## neodymium copper iron oxide NdCu3Fe4O12 (Im-3)
r2SCAN meta-GGA results
remark: 4f moments left out
largest site-resolved magnetic moment: 3.36 Bohr magnetons
magnetization: 0.83 T
Fermi-level spin polarization magnitude: 92 %
energy advantage of parallel spin alignment over the best alternative arrangement: 18 meV per magnetic atom

## Mn3GeC (Pm-3m)
r2SCAN meta-GGA results
largest site-resolved magnetic moment: 3.00 Bohr magnetons
magnetization: 0.00 T
Fermi-level spin polarization magnitude: 0.00 %
energy advantage of parallel spin alignment over the best alternative arrangement: -57 meV per magnetic atom

## monazite lanthanum chromate(V)
r2SCAN+U results
remark: the magnetic order is undecided
largest site-resolved magnetic moment: 0.77 Bohr magnetons
magnetization: 0.14 T
energy advantage of parallel spin alignment over the best alternative arrangement: 2 meV per magnetic atom

## Ca4SiAs (I4mm)
r2SCAN+rVV10 results
remark: the magnetic order is undecided
largest site-resolved magnetic moment: 0.11 Bohr magnetons
magnetization: 0.07 T
Fermi-level spin polarization magnitude: 35 %

## barium phosphide Ba4P (R-3m)
r2SCAN meta-GGA results
largest site-resolved magnetic moment: 0.09 Bohr magnetons
magnetization: 0.04 T
Fermi-level spin polarization magnitude: 9 %

## intermetallic V6Mo5Fe (Immm)
r2SCAN meta-GGA results
largest site-resolved magnetic moment: 2.17 Bohr magnetons
magnetization: 0.03 T
Fermi-level spin polarization magnitude: 12 %
energy advantage of parallel spin alignment over the best alternative arrangement: 7 meV per magnetic atom

## shandite-type Sn2Rh3S2
r2SCAN+rVV10 results
remark: the magnetic order is undecided
largest site-resolved magnetic moment: 0.14 Bohr magnetons
magnetization: 0.05 T
Fermi-level spin polarization magnitude: 5 %
energy advantage of parallel spin alignment over the best alternative arrangement: 3 meV per magnetic atom

## intermetallic V2In (I4/mmm)
r2SCAN+rVV10 results
largest site-resolved magnetic moment: 1.20 Bohr magnetons
magnetization: 0.00 T
Fermi-level spin polarization magnitude: 0.00 %
energy advantage of parallel spin alignment over the best alternative arrangement: -13 meV per magnetic atom

## intermetallic LiGdSn2 (Cmcm)
r2SCAN meta-GGA results
largest site-resolved magnetic moment: 7.17 Bohr magnetons
magnetization: 0.00 T
Fermi-level spin polarization magnitude: 0.00 %
energy advantage of parallel spin alignment over the best alternative arrangement: -15 meV per magnetic atom

## Y2CrSbO7 (Imma)
r2SCAN+U results
remark: the magnetic order is undecided
largest site-resolved magnetic moment: 2.48 Bohr magnetons
magnetization: 0.26 T
energy advantage of parallel spin alignment over the best alternative arrangement: 0.0 meV per magnetic atom
expt.: Y2CrSbO7 (pyrochlore, Cr/Sb disordered, Fd-3m): saturation moment per atom = 0.2355 μB (powder, in a saturating field, SQUID magnetometry)

## sodium strontium ruthenium oxide NaSr3RuO6 (R-3c)
r2SCAN meta-GGA results
largest site-resolved magnetic moment: 1.58 Bohr magnetons
magnetization: 0.00 T
energy advantage of parallel spin alignment over the best alternative arrangement: -21 meV per magnetic atom

## zinc nickel oxide ZnNi4O5 (C2/m)
r2SCAN meta-GGA results
largest site-resolved magnetic moment: 1.59 Bohr magnetons
magnetization: 0.00 T
energy advantage of parallel spin alignment over the best alternative arrangement: -124 meV per magnetic atom